Within r2SCAN+D4, thorium nitride fluoride (ThNF) (R-3m, no. 166) is found to have a volume of 16 Å³/atom.
Within r2SCAN, Sc4C2PI (R-3m) is found to have a formation energy of -1.0 eV/atom.
Within r2SCAN+rVV10, CuAu-ordered Ga₀.₅Al₀.₅As is found to have a magnetic moment of 0.0 μB/atom.
Within HSE06, CdCrO4 (Cmcm) is found to have a theoretical band gap of 3.5 eV.
WS₂–MoS₂ alloy (20% MoS₂) doped with Ta to 10^16.8 cm⁻³, grown at 800 °C, anion share 1 and a hydrogen partial pressure of 10^−4 bar, with a post-growth anneal at 675 °C was studied in VASP (PBEsol with hybrid band edges) (remark: hydrogen from H2 or its compound with the anion, whichever gives it the lower chemical potential; in holes, at the solubility limit), where its log10 of the doping limit per cm³ equals 19.10.
Within r2SCAN, NaSr₃TaO₆ (R-3c, no. 167) is found to have a density of 5.83 g/cm³, an energy above competing phases of -42 meV/atom and a cohesive energy of 5.91 eV/atom.
SrLaGa (010) (Cmcm, no. 63) was studied in r2SCAN+rVV10, where its surface energy equals 0.4 J/m2.
TlSn2O2Br (Cmcm) was studied in HSE06+D3, where its volume equals 25 Å³/atom.
KNbO3 (Amm2) was studied in r2SCAN+rVV10, where its formation energy equals -2.8 eV/atom. In the lab, it shows a formation enthalpy of -2.769 eV/atom (orthorhombic perovskite, powder, 298 K, oxide melt solution calorimetry with thermochemical cycle).
Br|Ge1Si4|H at −0.8% strain with 12×10¹² electrons per cm² was studied in our DFT code (LDA, charged gate), where its Stark shift of the gap equals 148 meV and its capacitance-equivalent thickness equals 1.51 nm.
the HfN gate on 2.6 nm HfO₂ with a 0.4 nm SiO₂ interfacial layer and 3 N in the oxygen plane was studied in PBEsol, where its work of separation equals 8.56 J/m².
BaAl₂Se₄ (Cccm, no. 66) was studied in a fit to the RPA's screening (on r2SCAN's bands), where its inverse range of the screening equals 1.17 Å⁻¹.
beta-nickel diarsenide was studied in r2SCAN, where its volume equals 16 Å³/atom. Measurements on NiAs2 (Pnnm) find a volume of 16.29 Å³/atom (diffraction).
Within r2SCAN+rVV10, Sc₃Hf₅Sb₄ (Amm2, no. 38) is found to have a density of 8.96 g/cm³, an energy above competing phases of 41 meV/atom, a cohesive energy of 5.46 eV/atom and a states at Fermi level of 0.51 per eV per atom.
SrSn (111) (Cmcm, no. 63) was studied in PBE, where its work function equals 3.3 eV.
Within r2SCAN, K₂ZrTeO₆ (R3, no. 146) is found to have a formation energy of -2.2 eV/atom.
Sr3PO4N (P63mc) was studied in r2SCAN+U, at the ground state's structure, where its estimated depth of Eu²⁺'s 5d level below the conduction band equals 0.63 eV.
Rb₂Pt₃Tl₄Pb (P6/mmm, no. 191) was studied in r2SCAN, where its formation energy equals -0.2 eV/atom.
Within PBE, Zr₂Bi₂P (P-3m1, no. 164) is found to have a density of 8.00 g/cm³, an energy above competing phases of 61 meV/atom, a cohesive energy of 4.93 eV/atom and a states at Fermi level of 0.57 per eV per atom.
ZrGa2Al (P4/mmm) was studied in r2SCAN, where its volume equals 17 Å³/atom.
AcPdGe₂ (Immm, no. 71) was studied in r2SCAN, where its density equals 8.90 g/cm³, its energy above competing phases equals 66 meV/atom, its cohesive energy equals 4.63 eV/atom and its states at Fermi level equals 0.38 per eV per atom.
Within r2SCAN, ReAlSi (I4₁/amd, no. 141) is found to have a formation energy of -0.5 eV/atom.
NaHf₄PtPb₂ (I4/mcm, no. 140) was studied in r2SCAN, where its volume equals 22 Å³/atom.
4H-SiC, doped with 10^20.1 cm⁻³ Al, grown at 2100 °C with anion share 1 was studied in HSE06 defect energies in mass action, where its log10 of the holes per cm³ equals 19.06, its log10 of the compensating charge per cm³ equals 17.04 and its supersaturation equals -0.0848 eV.